scacchite (MnCl2) (R-3m) by BEEF-vdW → average volume per atom 24.9 Å^3/atom
C15 TaCo2 (Fd-3m) by BEEF-vdW → average volume per atom 12.8 Å^3/atom; vs experiment: volume 12.59 Å³/atom (diffraction)